We ran r²SCAN on orthorhombic BaCoOS [#63] and found that its atomic volume is 19.2 Å³ per atom.
We ran r2SCAN+rVV10 on cubic ordered Hg0.75Cd0.25Te [#215] and found that its atomic volume is 34.7 Å³ per atom.
When triclinic Ag2Mo2O7 [#2] is calculated with r²SCAN, the atomic volume is 13.3 Å³ per atom. Measurements on it find a volume of 13.37 Å³/atom (diffraction).
When orthorhombic YAuSe2 [#31] is calculated with r2SCAN+rVV10, the atomic volume is 24.9 Å³ per atom.
When In2Ti5N3 [R-3m] is calculated with r²SCAN, the atomic volume is 13.3 Å³ per atom.
We ran r²SCAN on tetragonal CaMoO4 [#141] and found that its atomic volume is 14.9 Å³ per atom. In experiments on CaMoO4 (I41/a), the volume is 12.98 Å³/atom (diffraction).
We ran r2SCAN+U on monoclinic Li2CrF6 [#14] and found that its atomic volume is 10.2 Å³ per atom. In experiments on it, the volume is 10.38 Å³/atom (diffraction).
When monoclinic Bi2WO6 [#12] is calculated with r²SCAN, the atomic volume is 13.8 Å³ per atom. Experiment gives it a volume of 14.40 Å³/atom (diffraction).
When Th3P4-type La3S4 is calculated with r²SCAN, the atomic volume is 24.0 Å³ per atom. Experimentally, it has a volume of 23.52 Å³/atom (diffraction).
We ran r2SCAN+rVV10 on monoclinic Ba5Bi2O2 [#12] and found that its atomic volume is 34.2 Å³ per atom.
We ran r2SCAN+U on orthorhombic KV(HPO3)2 [#36] and found that its atomic volume is 12.6 Å³ per atom.
We ran r²SCAN on Nb3Si [I-4] and found that its atomic volume is 17.0 Å³ per atom. Experimentally, Nb3Si (Pm-3m) has a volume of 18.79 Å³/atom (diffraction).
We ran r2SCAN+U on triclinic BaFe2F7 [#2] and found that its atomic volume is 13.5 Å³ per atom.
We ran r²SCAN on orthorhombic ordered ZnSn0.5Si0.5N2 [#31] and found that its atomic volume is 11.7 Å³ per atom.
When orthorhombic Ca3Sn2O7 [#63] is calculated with r²SCAN, the atomic volume is 13.1 Å³ per atom.
We ran r²SCAN on tetragonal La2H5 [#141] and found that its atomic volume is 12.7 Å³ per atom.
When trigonal SrTaSbO6 [#163] is calculated with r²SCAN, the atomic volume is 14.5 Å³ per atom.
We ran r2SCAN+U on triclinic FeVO4·H2O [#2] and found that its atomic volume is 10.6 Å³ per atom. In the lab, it shows a volume of 10.54 Å³/atom (diffraction).
We ran r2SCAN+U on monoclinic CaLaCrTiO6 [#7] and found that its atomic volume is 11.5 Å³ per atom.
We ran r²SCAN on arsenopyrite-type FeAsTe and found that its atomic volume is 17.9 Å³ per atom.
We ran r2SCAN+rVV10 on LiHgPO4 [P-421m] and found that its atomic volume is 12.1 Å³ per atom. In experiments on it, the volume is 12.14 Å³/atom (293 K, diffraction).
When rhombohedral ordered Hg0.2Cd0.8Te [#160] is calculated with r2SCAN+rVV10, the atomic volume is 34.6 Å³ per atom.
When triclinic Sr2FeTeO6 [#2] is calculated with r2SCAN+U, the atomic volume is 12.8 Å³ per atom.
When trigonal Sr3Ga3Ge2SbO14 [#150] is calculated with r²SCAN, the atomic volume is 13.6 Å³ per atom.